Simulation summary

formula; space group; case; theory; remark; result; measured
Bi7AuAs8S24; P1; -; r2SCAN+rVV10; -; net magnetization 0.00 μB per atom; -
Nd2Ni12P7; P-6; -; PBEsol; 4f moments left out; net magnetization 0.00 μB per atom; -
Ti5Se4; I4/m; -; r2SCAN; -; V/N 18.5 Å3/atom; -
Ru3PdAl4; Pmmm; (001) face; the study of adsorption in HSE06 (starting from r2SCAN's structures); -; "hybrid-DFT (HSE06) adsorption energy for *H -0.91 eV; HSE06 adsorption energy of CO -2.396 eV; atomic hydrogen adsorption energy minus CO adsorption energy with the HSE06 hybrid functional 1.49 eV"; -
TiRhAs; Pnma; -; r2SCAN; -; V/N 14.9 Å3/atom; volume = 14.88 Å³/atom (diffraction)
Hf2N; P42/mnm; (111) surface; r2SCAN; -; surface energy per unit area 2.19 J m-2; -
Bi3Ta12WO36; P1; -; r2SCAN; the magnetic order is undecided; "maximum on-site magnetic moment 1.29 Bohr magnetons; magnetic polarization J 0.05 T; E(lowest non-FM order) − E(FM) 0.0 meV per magnetic atom"; -
Bi3SbTe6; P2_1/m; (001) face; r2SCAN+D4; -; surface energy per unit area 0.22 J m-2; -
FeNi5Al2; Pbam; -; r2SCAN; -; bulk modulus B0 194 GPa; -
LiCoPO4; Pnma; -; r2SCAN+U; -; formation enthalpy -2.28 eV/atom; -
pyrochlore La2Hf2O7; Fd-3m; -; PBEsol ΔSCF, scaled to measurement; -; estimated position of the lowest-energy 4f–5d absorption of trivalent cerium 3.50 eV; -
Ru7IrO16; Immm; (100) face; r2SCAN; -; work function 5.66 eV; -
1T-zirconium diselenide; P-3m1; (0001) face; r2SCAN+D4; -; surface energy per unit area 0.12 J m-2; -
1T-ZrS2; P-3m1; -; DD-r2SCANH with spin-orbit coupling; -; computed energy gap 1.86 eV; band gap = 1.82 eV
PrAgAsP; Pnma; -; r2SCAN+rVV10; -; "calculated density 6.99 g/cc; signed distance to the hull of all other phases (positive above) 2 meV/atom; N(EF) 0.10 per eV per atom"; -
Lu8Y7GaO16(O2)8; Cm; -; HSE06; -; computed energy gap 5.33 eV; -